First-principles data

crystal; space group; system; theory; remark; volume per atom [A^3/atom]; measured
tetragonal Ru4Ti5W; P4/mmm; -; PET-OMat-S (machine-learned potential); -; 14.9; -
rhombohedral Be2Cd3SSe4; R3m; -; DFT (r2SCAN); -; 23.4; -
Ba2Pd3O5; Cmmm; -; vdW-DF3-opt2; -; 16.1; -
rhombohedral CdCr2O6V; R3; R3 configuration, 100% heteroatomic pairs; DFT (PBEsol); -; 10.2; -
monoclinic Ag3Au8; C2/m; -; DFT (PBEsol); -; 16.9; -
perovskite NNbO2Sr; -; -; MS2; -; 13.2; -
trigonal Cd2NiY3; P-3m1; -; DFT (PBEsol); -; 22.8; -
tetragonal BPt; I4_1/amd; -; HISS; -; 10.6; BPt (P63/mmc): volume = 9.91 Å³/atom (diffraction)
Ag5Cu3; Amm2; -1.6% uniaxial strain along [010]; EAM (force field); -; 15.4; -
YFeIn5; P4/mmm; -; DFT (r2SCAN); not the ground state; 22.9; -
monoclinic C13H10N4O5; C2; -1.5% isotropic strain within the (010) plane; r2SCAN+D3(BJ); -; 9.4; unstrained C13H10N4O5 (C2): volume = 9.89 Å³/atom (120 K, diffraction)
orthorhombic Hg3Mg2Se4Te; Imm2; -; MACE-MPA-0 (machine-learned potential); -; 30.8; -